MACE-MPA-0 (machine-learned potential) predicts that Hf6ZrTi2 (space group No. 191) has a V/N of 21.3 A^3/atom. PBEsol predicts that CoMg4Zn4 (space group P-6) has a V/N of 16.3 A^3/atom. r²SCAN predicts that Ta4NbMo5 (space group No. 123) has a V/N of 16.6 A^3/atom. PET-OMAD-S (machine-learned potential) predicts that K4Zn2PbSn (space group Amm2) has a V/N of 35.0 A^3/atom. PBEsol+D3(BJ) predicts that BaBi2B2O7 (space group No. 155) has a V/N of 14.1 A^3/atom. SevenNet-0 (machine-learned potential) gives Pd6AlIn (space group No. 225) a V/N of 15.8 A^3/atom. SCAN+rVV10 gives CsKPdH6 (space group No. 216) a V/N of 17.4 A^3/atom. r²SCAN gives Au3Cu2 (space group Fmmm) a V/N of 15.2 A^3/atom. HSE06 gives MgSe (space group No. 8) a V/N of 26.2 A^3/atom. r²SCAN predicts that Y2ScAlO6 (space group No. 148) has a V/N of 11.3 A^3/atom. HSE06 gives BaIr2Ga5 (space group No. 12) a V/N of 20.6 A^3/atom. HSE06+D3 gives B4Te3SeS4 (space group No. 1) a V/N of 27.2 A^3/atom. r2SCAN+rVV10 gives HfTiMnRh (space group No. 99) a V/N of 14.9 A^3/atom. PBEsol gives LaRhNP (space group P4/nmm) a V/N of 15.5 A^3/atom. EAM (force field) gives Fe2Co3Pd2 (space group No. 12) a V/N of 12.5 A^3/atom. PBEsol gives ScHfP2 (space group R-3m) a V/N of 17.7 A^3/atom. PET-MAD-S 1.6 (machine-learned potential) predicts that Ca3SnSe4 (space group No. 221) has a V/N of 26.5 A^3/atom. r²SCAN gives InGa2PSb2 (space group Cm) a V/N of 27.6 A^3/atom. SOGGA predicts that Ba2UMnO6 (space group Fm-3m) has a V/N of 14.5 A^3/atom. PBEsol predicts that Ca2AgIn (space group No. 225) has a V/N of 25.8 A^3/atom. EAM (force field) predicts that CoNiAl5 (space group No. 8) (remark: doubtful: it relaxed to a cell whose proportions differ from the given one's by over 8%) has a V/N of 15.0 A^3/atom. r²SCAN gives Mg2Hg3Te4Se (space group I-4m2) a V/N of 33.1 A^3/atom. In the lab, TbCuSb2 (P4/nmm) shows a volume of 22.33 Å³/atom (diffraction). MACE-MPA-0 (machine-learned potential) predicts that TbCuSb2 (space group No. 129) has a V/N of 23.1 A^3/atom. HSE06 predicts that Lu2Sc2InN5 (space group No. 5) has a V/N of 12.5 A^3/atom.